Calculated properties

r2SCAN meta-GGA gives NiAuO2 [R-3m] a Curie temp. of 176 K, a T_MFA of 200 K, a TCW of 200 K and a magnon energy bandwidth of 138 meV.
r2SCAN meta-GGA gives V2Ni9Sn [P4/mmm] a Curie temp. of 137 K, a T_MFA of 158 K, a TCW of 158 K, a magnon energy bandwidth of 141 meV, a spin-wave stiffness of 899 meV Å² and an exchange stiffness constant Aex of 4.1 pJ/m.
r2SCAN meta-GGA gives La4FeAg [C2/c] a Curie temp. of 538 K, a T_MFA of 772 K, a TCW of 772 K and a magnon energy bandwidth of 279 meV.
r²SCAN+U predicts that melilite-type Eu2MnSi2O7 has a Curie temp. of 7.7 K, a T_MFA of 12 K, a TCW of -10 K, a magnon energy bandwidth of 2.0 meV, a spin-wave stiffness of 3.6 meV Å² and an exchange stiffness constant Aex of 0.08 pJ/m.
r2SCAN meta-GGA gives WNi2Ir2 [C2/m] a Curie temp. of 73 K, a T_MFA of 86 K, a TCW of 86 K and a magnon energy bandwidth of 193 meV.
r2SCAN meta-GGA gives NiRhCu2 [C2/m] a Curie temp. of 118 K, a T_MFA of 212 K and a magnon energy bandwidth of 442 meV.
Measurements on NiRe2O8 (phase not stated) find a Curie temperature of 12.5 K (powder). r2SCAN meta-GGA predicts that NiRe2O8 [C2/m] has a Curie temp. of 6.7 K, a T_MFA of 14 K, a TCW of 14 K and a magnon energy bandwidth of 5.5 meV.
r2SCAN meta-GGA gives Sc4FePd3 [P4/mmm] a Curie temp. of 694 K, a T_MFA of 973 K, a TCW of 973 K and a magnon energy bandwidth of 618 meV.
r2SCAN meta-GGA gives BaLa2VN4 [Cmcm] a Curie temp. of 49 K.
r2SCAN meta-GGA predicts that Hf4FeP [P4/mcc] has a Curie temp. of 323 K, a T_MFA of 536 K, a TCW of 536 K and a magnon energy bandwidth of 299 meV.
r2SCAN meta-GGA predicts that Ba4Ta3VO12 [Im-3m] has a Curie temp. of 317 K, a T_MFA of 387 K, a TCW of 387 K, a spin-wave stiffness of 1190 meV Å² and an exchange stiffness constant Aex of 3.5 pJ/m.
r2SCAN meta-GGA gives Zr6MnFe5 [Immm] a Curie temp. of 715 K, a T_MFA of 997 K, a TCW of 979 K and a magnon energy bandwidth of 450 meV.
r2SCAN meta-GGA predicts that Nb6AuAl [Pm-3] has a Curie temp. of 60 K, a T_MFA of 68 K, a TCW of 68 K and a magnon energy bandwidth of 159 meV.
r2SCAN meta-GGA gives Sc6RuSn2 [P-62m] a Curie temp. of 30 K, a T_MFA of 40 K, a TCW of 36 K and a magnon energy bandwidth of 159 meV.
r2SCAN meta-GGA gives TiFeAl [Pnma] a Curie temp. of 466 K.
r2SCAN meta-GGA predicts that BaFe4Ti2O11 [C2/c] has a Curie temp. of 331 K.
r2SCAN meta-GGA gives Sc6FeBi2 [P-62m] a Curie temp. of 181 K, a T_MFA of 237 K, a TCW of 237 K and a magnon energy bandwidth of 96 meV.
r2SCAN meta-GGA gives Zr6CrRu5 [Immm] a Curie temp. of 143 K, a T_MFA of 182 K, a TCW of 182 K and a magnon energy bandwidth of 88 meV.
r²SCAN+U predicts that CrWO4 [Cmmm] has a Curie temp. of 120 K, a T_MFA of 183 K, a TCW of 128 K, a spin-wave stiffness of 52 meV Å² and an exchange stiffness constant Aex of 1.3 pJ/m.
r2SCAN meta-GGA predicts that Hf6FeGe2 [P-62m] has a Curie temp. of 193 K, a spin-wave stiffness of 239 meV Å² and an exchange stiffness constant Aex of 1.5 pJ/m.
r2SCAN meta-GGA predicts that Ba2IrO6 [P6_3mc] has a Curie temp. of 120 K.
r2SCAN meta-GGA gives ScTiGa [P4/nmm] a Curie temp. of 90 K, a T_MFA of 247 K and a TCW of 247 K.
r2SCAN meta-GGA gives FeSi2 [P4/mmm] a Curie temp. of 19 K, a T_MFA of 21 K, a TCW of 21 K and a magnon energy bandwidth of 133 meV.
r2SCAN meta-GGA predicts that Zr12Co6Sb [Im-3] has a Curie temp. of 13 K.
r2SCAN meta-GGA gives umangite (Cu3Se2) a Curie temp. of 34 K, a T_MFA of 50 K, a TCW of 49 K, a spin-wave stiffness of 137 meV Å² and an exchange stiffness constant Aex of 0.26 pJ/m.
r2SCAN meta-GGA predicts that NiIr4 [I4/m] has a Curie temp. of 205 K, a T_MFA of 225 K, a TCW of 225 K and a magnon energy bandwidth of 141 meV.
r2SCAN meta-GGA predicts that Sc6Sn2Si [P-62m] has a Curie temp. of 647 K, a spin-wave stiffness of 529 meV Å² and an exchange stiffness constant Aex of 6.1 pJ/m.
r2SCAN meta-GGA predicts that Sr3InTi2O9 [P-3m1] has a Curie temp. of 65 K, a spin-wave stiffness of 297 meV Å² and an exchange stiffness constant Aex of 0.60 pJ/m.
r2SCAN meta-GGA predicts that BaScCo4P4 [P4/mmm] has a Curie temp. of 196 K and a magnon energy bandwidth of 347 meV.
In experiments on EuS (Fm-3m), the Curie temperature is 16.5 K (NMR) and the Curie-Weiss temperature is 19 K. r²SCAN+U predicts that EuS [Pm-3m] has a Curie temp. of 38 K, a T_MFA of 56 K, a TCW of 56 K, a magnon energy bandwidth of 6.8 meV, a spin-wave stiffness of 7.2 meV Å² and an exchange stiffness constant Aex of 0.44 pJ/m.
r²SCAN+U predicts that Eu2Rh5B4 [Fmmm] has a Curie temp. of 62 K.
r²SCAN+U gives EuGe(PO4)2 [C2/m] a Curie temp. of 0.48 K, a T_MFA of 0.81 K, a TCW of 0.81 K, a magnon energy bandwidth of 0.096 meV, a spin-wave stiffness of 0.15 meV Å² and an exchange stiffness constant Aex of 0.00 pJ/m.